{"formula": "rutile TiO2", "sg": "P42/mnm", "case": "+2% [001] uniaxial strain, lateral dimensions fixed", "xc": "MACE-MPA-0 (machine-learned potential)", "frequency of the lowest Γ-point optical mode (negative values denote imaginary frequencies) [1/cm]": -174.6}
{"formula": "YOI", "sg": "P4/nmm", "case": "at the lattice parameters of LaOI", "xc": "PBE+D3(BJ)", "⟨dNN⟩ [angstrom]": 2.688, "average Y-site bond length (4 nearest neighbors) [angstrom]": 2.294}
{"formula": "B2 AlRu", "sg": "Pm-3m", "case": "(001) biaxial strain, ε = -3%", "observed": "unstrained AlRu (Pm-3m): volume = 13.39 Å³/atom (diffraction)", "xc": "PBEsol", "atomic volume [A^3/atom]": 12.8}
{"formula": "BaSiO2S", "sg": "P4/mmm", "xc": "PBE+D3", "enthalpy of formation [eV per atom]": -1.69}